{"compound": "Mg3Hg2S4Te", "space_group": "Imm2", "method": "WC", "theoretical minimum vertical band gap [eV]": 0.663}
{"compound": "triclinic C4H4GaI3N2", "space_group": "P-1, triclinic", "system": "at 6 GPa", "method": "HSE06+D3(BJ)", "theoretical minimum vertical band gap [eV]": 3.016}
{"compound": "Ti3NiS6", "space_group": "R-3", "system": "+1.6% biaxial strain in the (0001) plane, other dimensions held", "method": "GFN1-xTB (tight binding)", "remark": "doubtful: it relaxed to a cell whose proportions differ from the given one's by over 8%", "theoretical minimum vertical band gap [eV]": 0.071}
{"compound": "BaB2F8", "space_group": "P-3m1", "method": "DD-r2SCANH", "theoretical minimum vertical band gap [eV]": 14.09}
{"compound": "tetragonal FrK2NbO4", "space_group": "I-42m, tetragonal", "method": "HSE06 hybrid DFT", "theoretical minimum vertical band gap [eV]": 5.076, "directionally averaged hole effective mass (harmonic mean) [m_0]": 2.790}
{"compound": "monoclinic C12Cl8N4S2", "space_group": "C2/m, monoclinic", "method": "DFT-LDA", "remark": "doubtful: the gap is so narrow that the bands may be crossed or inverted", "theoretical minimum vertical band gap [eV]": 0.065}
{"compound": "Cd5Be3S7Te", "space_group": "Cm", "system": "-1% uniaxial strain along [010]", "method": "r2SCAN meta-GGA", "theoretical minimum vertical band gap [eV]": 1.779}
{"compound": "tetragonal MoO8Pb2W", "space_group": "I-4, tetragonal", "method": "HSE06 hybrid DFT", "theoretical minimum vertical band gap [eV]": 4.289, "directionally averaged hole effective mass (harmonic mean) [m_0]": 1.303}
{"compound": "stannite Cu2GeHgS4", "system": "+2% biaxial strain in the (100) plane, other dimensions held", "method": "HSE12+SOC", "theoretical minimum vertical band gap [eV]": 1.501, "energy relative to the unstrained structure [meV per atom]": 7.394, "mean in-plane normal stress in the tension-positive convention [GPa]": 2.814, "experiment": "unstrained Cu2GeHgS4 (high-temperature orthorhombic, Pmn21): band gap = 1.6 eV"}
{"compound": "1T-HfSe2", "space_group": "P-3m1", "system": "+1.5% uniaxial strain along [0001]", "method": "HSE06+D3", "theoretical minimum vertical band gap [eV]": 2.240, "directionally averaged hole effective mass (harmonic mean) [m_0]": 0.264, "energy relative to the unstrained structure [meV per atom]": 0.259, "uniaxial stress (tension positive) [GPa]": 0.310, "experiment": "unstrained HfSe2 (1T, P-3m1): smallest direct gap = 2.02 eV (reflectivity)"}
{"compound": "cubic AlCoFeTi", "space_group": "F-43m, cubic", "method": "AM05", "remark": "doubtful: the gap is so narrow that the bands may be crossed or inverted", "theoretical minimum vertical band gap [eV]": 0.066}
{"compound": "monoclinic AlAs2In2P", "space_group": "Pm, monoclinic", "method": "HSE06 hybrid DFT", "theoretical minimum vertical band gap [eV]": 1.100}
{"compound": "orthorhombic YScO3 (yttrium scandate)", "space_group": "Pmn21, orthorhombic", "method": "r2SCANh", "theoretical minimum vertical band gap [eV]": 3.634}
{"compound": "monoclinic N2STe2Y4", "space_group": "C2/m, monoclinic", "method": "HSE06 hybrid DFT", "theoretical minimum vertical band gap [eV]": 1.778}
{"compound": "chalcopyrite copper aluminum disulfide", "system": "+4.5% shear strain between [100] and [001]", "method": "sX-LDA", "theoretical minimum vertical band gap [eV]": 3.168, "experiment": "unstrained CuAlS2 (chalcopyrite, I-42d): band gap = 3.49 eV (direct)"}
{"compound": "triclinic C14H14N4Se4", "space_group": "P-1, triclinic", "method": "vdW-DF3-opt2", "remark": "doubtful: the gap is so narrow that the bands may be crossed or inverted", "theoretical minimum vertical band gap [eV]": 0.079}
{"compound": "monoclinic O6Si2Ti", "space_group": "C2, monoclinic", "method": "GW (G₀W₀@PBEsol)", "theoretical minimum vertical band gap [eV]": 7.370}
{"compound": "Au2AlBSe4", "space_group": "I-4", "system": "on the lattice of Ag2AlBSe4", "method": "r2SCAN meta-GGA", "theoretical minimum vertical band gap [eV]": 0.637}
{"compound": "hexagonal IrKS2", "space_group": "P63/mmc, hexagonal", "method": "WC", "theoretical minimum vertical band gap [eV]": 1.176}
{"compound": "trigonal As4Ga3In3P2", "space_group": "P3m1, trigonal", "system": "+2.4% biaxial strain in the (11-20) plane", "method": "N12-SX", "theoretical minimum vertical band gap [eV]": 0.521}
{"compound": "2H-WS2", "space_group": "P63/mmc", "method": "vdW-DF2", "theoretical minimum vertical band gap [eV]": 1.513, "experiment": "smallest direct gap = 1.97 eV (roughly, as the A exciton's energy, at an unstated temperature, by spectroscopic ellipsometry, on exfoliated multilayer flakes)"}
{"compound": "monoclinic Cd2Hg2S2Se3Zn", "space_group": "Cm, monoclinic", "method": "r2SCAN meta-GGA", "theoretical minimum vertical band gap [eV]": 0.457}
{"compound": "triclinic C9H5N", "space_group": "P-1, triclinic", "system": "at 2 GPa", "method": "RS-DDH", "theoretical minimum vertical band gap [eV]": 4.856}
{"compound": "trigonal BrCl2Rb3", "space_group": "P-3m1, trigonal", "method": "HSE06@PBE", "theoretical minimum vertical band gap [eV]": 5.700}
{"compound": "CaLi4P2", "space_group": "R-3m", "method": "HSE06 hybrid DFT", "theoretical minimum vertical band gap [eV]": 2.815, "directionally averaged hole effective mass (harmonic mean) [m_0]": 0.412}
{"compound": "monoclinic N5Sb3", "space_group": "C2/c, monoclinic", "method": "HSE06 hybrid DFT", "theoretical minimum vertical band gap [eV]": 1.145}
{"compound": "tetragonal AlHf2NbO8", "space_group": "I-4m2, tetragonal", "method": "HSE06 hybrid DFT", "theoretical minimum vertical band gap [eV]": 4.153, "directionally averaged hole effective mass (harmonic mean) [m_0]": 2.085}
{"compound": "orthorhombic BaO6SrZr2", "space_group": "Pmm2, orthorhombic", "method": "HSEsol", "theoretical minimum vertical band gap [eV]": 5.085}
{"compound": "cubic TeF6 (tellurium hexafluoride)", "space_group": "Im-3m, cubic", "system": "at 6 GPa", "method": "GW (G₀W₀@HSE06)", "theoretical minimum vertical band gap [eV]": 11.03}
{"compound": "CaBi2HfO6", "space_group": "R3", "system": "at 8 GPa", "method": "HSE06 hybrid DFT", "theoretical minimum vertical band gap [eV]": 4.386, "median photon energy of the optical transitions [eV]": 8.184}
{"compound": "monoclinic Cd5SSe4SnTe", "space_group": "Cm, monoclinic", "system": "on the lattice of Pb5SnSTeSe4", "method": "HSE06 hybrid DFT", "theoretical minimum vertical band gap [eV]": 1.617}
{"compound": "C", "space_group": "Cmcm", "method": "DFT-LDA", "theoretical minimum vertical band gap [eV]": 3.541, "experiment": "C (diamond, Fd-3m): smallest direct gap = 7.5 eV (approximate)"}